DFT results

Compound  Space group  Theory  Remark  Cell volume per atom [Å3/atom]  expt.
aluminum tantalum oxide AlTaO$_{4}$  Cmmm  PBEsol  -  10  AlTaO4 (C2/m): volume 11.73 Å³/atom (diffraction)
YPtBi  F-43m  LDA  -  24  -
indium gallium aluminum arsenide InGa$_{2}$Al$_{2}$As$_{5}$  R3m  PBEsol  -  24  -
barium titanium tin oxide Ba$_{2}$TiSnO$_{6}$  P4mm  MACE-MPA-0 (machine-learned potential)  -  14  -
Cd1 I4 Pb1  P2/m, monoclinic  PBE+D3(BJ)  -  39  -
δ-Al$_{3}$Ni$_{2}$  -  PBE  -  14  -
strontium indium aluminum antimonide SrInAl$_{2}$Sb  P3m1  PET-OMAD-S (machine-learned potential)  -  27  -
ordered Cd$_{0.75}$Zn$_{0.25}$O  Pmmm  MACE-MPA-0 (machine-learned potential)  -  13  -
beryllium aluminum gallium oxide BeAlGaO$_{4}$  P2$_{1}$/m  LDA  -  11  -
1T-HfSe$_{2}$  -  PBE+D3(BJ)  -  24  -
AgCsF$_{3}$ perovskite  -  PET-MAD-S 1.6 (machine-learned potential)  doubtful  17  volume 17.94 Å³/atom (diffraction)
rock salt SnTe  -  PBEsol  -  31  volume 31.55 Å³/atom (diffraction)
Cd$_{4}$SSe$_{2}$Te  P-42m  Stillinger-Weber (force field)  -  28  -
C$_{3}$Si  R3m  SevenNet-l3i5 (machine-learned potential)  -  8  -
Li2TaNbO6  C2  MACE-MPA-0 (machine-learned potential)  -  13  -
AlAs$_{3}$GaIn$_{2}$P  Pmm2  PET-OMat-S (machine-learned potential)  -  26  -
NiAs-type IrSn  -  PBE  -  20  volume 19.05 Å³/atom (diffraction)
SrCa2F6  Immm  PET-MAD-S 1.6+D3(BJ) (machine-learned potential)  -  14  -
SnGe2Si3C6  P-62m  rVV10  -  16  -
ordered InP$_{0.5}$Sb$_{0.5}$  R3m  PET-MAD-S 1.6 (machine-learned potential)  -  30  -
In4SeS3  R3m  MACE-MPA-0+D3(BJ) (machine-learned potential)  -  28  -
CN$_{2}$Ti$_{3}$  P-3m1  PBEsol  -  10  -
Nb-Au compound NbAu  Pm-3m  MACE-MPA-0 (machine-learned potential)  -  19  -
Rh-Co compound RhCo  Pmmn  LDA  -  12  -